Calculated properties

Within PBEsol, cubic Laves phase Be2Ti (at 9 GPa) is found to have a density of states N(E) averaged over approximately E_F ± 0.2 eV of 0.524 states/eV per atom, a spin polarization near the Fermi level of -0.68 % and a maximum local spin moment of 0.779 μB. A sheet of MoReS2Se2 was studied in LDA, where its density of states N(E) averaged over approximately E_F ± 0.2 eV equals 0.474 states/eV per atom. Within PBEsol, GaBAsSb in R3m (at 1 GPa) is found to have a density of states N(E) averaged over approximately E_F ± 0.2 eV of 0.342 states/eV per atom. Within PW91+SOC, B2 TiPt in Pm-3m is found to have a density of states N(E) averaged over approximately E_F ± 0.2 eV of 1.461 states/eV per atom and a mean Fermi velocity ⟨v_F⟩ of 3.517 10⁵ m/s. Within LDA, BaMg4Si3 in P4/mmm is found to have a density of states N(E) averaged over approximately E_F ± 0.2 eV of 0.178 states/eV per atom. theta-Ni2Si in P63/mmc (at 10 GPa) was studied in SCAN (remark: doubtful: the average over energy may be far from the value at the Fermi level itself, and can even change the other way), where its density of states N(E) averaged over approximately E_F ± 0.2 eV equals 0.532 states/eV per atom. δ-NbNi3 (+0.75% (001) biaxial strain) was studied in PBEsol, where its density of states N(E) averaged over approximately E_F ± 0.2 eV equals 0.654 states/eV per atom, its strain energy equals 1.454 meV atom⁻¹ and its average in-plane stress (σ_xx + σ_yy)/2 (tensile > 0) equals 2.828 GPa. Fe in Fm-3m was studied in PBEsol (remark: doubtful), where its density of states N(E) averaged over approximately E_F ± 0.2 eV equals 1.631 states/eV per atom, its mean Fermi velocity ⟨v_F⟩ equals 3.735 10⁵ m/s, its G_VRH equals 189.6 GPa, its isotropic Young's modulus in the Voigt–Reuss–Hill (VRH) scheme equals 474.8 GPa, its C11 equals 473.1 GPa and its C12 equals 242.1 GPa. In experiments on Fe (Im-3m), the shear modulus is 81.4 GPa (293 K) and the Young's modulus is 211 GPa (electrolytic iron). Within PBEsol, Ti3Nb2N5 in R-3m is found to have a density of states N(E) averaged over approximately E_F ± 0.2 eV of 0.400 states/eV per atom. Ir2PdNiSi4 in Pm (shear strain of +4.5% between the [100] and [010] directions) was studied in rev-vdW-DF2, where its density of states N(E) averaged over approximately E_F ± 0.2 eV equals 0.270 states/eV per atom. Within rev-vdW-DF2, Hf3S2Se3Te in P3m1 (+2.4% biaxial strain in (0001), no Poisson relaxation) is found to have a density of states N(E) averaged over approximately E_F ± 0.2 eV of 0.102 states/eV per atom, a strain energy of 11.31 meV atom⁻¹ and an average in-plane stress (σ_xx + σ_yy)/2 (tensile > 0) of 3.096 GPa. Pd in Fm-3m was studied in PBEsol, where its density of states N(E) averaged over approximately E_F ± 0.2 eV equals 2.126 states/eV per atom, its mean Fermi velocity ⟨v_F⟩ equals 2.942 10⁵ m/s, its G_VRH equals 53.15 GPa, its isotropic Young's modulus in the Voigt–Reuss–Hill (VRH) scheme equals 146.7 GPa, its C11 equals 245.1 GPa and its C12 equals 183.5 GPa. Experimentally, it has a shear modulus of 44 GPa (ultrasonic pulse-echo overlap), a Young's modulus of 117 GPa (99.5% purity), a C11 of 227.1 GPa (single crystal, 300 K) and a C12 of 176 GPa (cubic, single crystal).